KHCl2 in I4/mcm was studied in r2SCAN+rVV10, where its energy of formation equals -1.48 eV/atom.
B4NP2As in P3m1 was studied in DFT (PBEsol), where its lowest optical phonon at the zone centre (negative if imaginary) equals 98.93 cm⁻¹.
Cl (elemental chlorine) in Pbca was studied in DFT-LDA (remark: doubtful: it relaxed to a cell whose proportions differ from the given one's by over 8%), where its hole mass (harmonic mean over directions) equals 1.885 m_e.
Within DFT (PBEsol), ordered TiW₀.₅Mo₀.₅Co₄ in P3m1 (at 3 GPa) is found to have a density of states within about 0.4 eV of the Fermi level of 1.417 states/eV per atom, a spin polarisation near the Fermi level of -11.05 % and a largest spin moment on one atom of 0.722 μB.
Cd₃Zn₃Se₅Te in P3m1 (+1.6% biaxial strain in the (0001) plane) was studied in r2SCAN meta-GGA, where its energy relative to the unstrained cell equals 3.629 meV/atom and its mean in-plane stress, positive in tension equals 1.469 GPa.
Li₃Hg₂In₃Se₈ in P4̄ was studied in SCAN, where its theoretical smallest direct gap equals 1.205 eV.
Within rVV10, C₈H₆I₄ in P1̄ (remark: doubtful) is found to have a mean electron mass of 5.07 m_e.
Zr₂TaS₅Te in Cm (-0.5% biaxial strain in the (001) plane) was studied in rVV10 (remark: doubtful), where its density of states within about 0.2 eV of the Fermi level equals 0.467 states/eV per atom.
Within r2SCAN+rVV10, Pd₇Ge₂Si₂ in P3m1 (remark: doubtful: it includes the strain energy of another functional's geometry) is found to have an energy of formation of -0.41 eV/atom.
NiGe (nickel monogermanide) in I4/mmm was studied in r2SCAN meta-GGA, where its density equals 7.926 g/cm³, its mean distance to the nearest neighbour equals 2.370 Å, its lattice constant a equals 2.970 Å, its lattice constant c equals 12.48 Å and its shortest distance from Ni to another atom equals 2.370 Å.
Pb₅SnTe₆ in C2/m was studied in DFT (PBEsol), where its energy of formation equals -0.35 eV/atom.
K₂LiGaF₆ in Fm3̄m (at 10 GPa) was studied in PBEsol+D3(BJ), where its mean electron mass equals 0.69 m_e.
C₄H₈I₄Sn in P4̄2₁c (at 1.5 GPa) was studied in r2SCAN+D3(BJ), where its theoretical smallest direct gap equals 3.307 eV.
Bi₂MoO₆ in Aea2 was studied in DFT (PBEsol), where its volume equals 13.8 Å³/atom. Experiment gives Bi2MoO6 (Pca21) a volume of 13.64 Å³/atom (diffraction).
BeZnTe₂ in P4̄m2 (+0.75% biaxial strain in the (001) plane) was studied in DFT (PBEsol), where its lowest optical phonon at the zone centre (negative if imaginary) equals 72.12 cm⁻¹, its mean electronic relative permittivity equals 8.227 and its long-wavelength refractive index (mean over directions) equals 2.868.
Within MACE-MPA-0 (machine-learned potential), YSc₂AlN₄ in C2/m (+2% biaxial strain in the (010) plane) is found to have a volume of 12.0 Å³/atom.
Within HSE06 hybrid DFT, LaRuMnSi₂ in F222 is found to have a net moment of 0.69 μB/atom.
ordered Hg₀.₈Cd₀.₂Se₀.₄Te₀.₆ in R3m was studied in r2SCAN meta-GGA, where its density equals 7.321 g/cm³, its mean distance to the nearest neighbour equals 2.758 Å, its lattice constant a equals 4.540 Å, its lattice constant c equals 55.48 Å and its mean distance from the Cd site to its 4 nearest neighbours equals 2.755 Å.
ScPd₂Ga in Cmcm was studied in DFT (PBEsol), where its density equals 8.431 g/cm³, its mean distance to the nearest neighbour equals 2.612 Å, its lattice constant a equals 3.367 Å, its lattice constant b equals 10.52 Å, its lattice constant c equals 7.283 Å and its mean distance from the Pd site to its 9 nearest neighbours equals 2.766 Å.
MgCdZn₄Te₆ in Cm was studied in HSE06 hybrid DFT, where its mean distance from the Te site to its 4 nearest neighbours equals 2.717 Å.
Within PET-OMat-S (machine-learned potential), RhCo3Ag3Cu in P-4m2 is found to have an energy of formation of 0.33 eV/atom.
AgIn in Pm3̄m was studied in r2SCAN meta-GGA, where its volume equals 20.7 Å³/atom.
Within PET-OMat-S (machine-learned potential), CrWNi₁₀ in Cm (remark: without LO-TO splitting) is found to have a top optical phonon of 286 cm-1.
NbO (niobium(II) oxide) in Pm3̄m was studied in WC, where its density of states within about 0.2 eV of the Fermi level equals 0.373 states/eV per atom.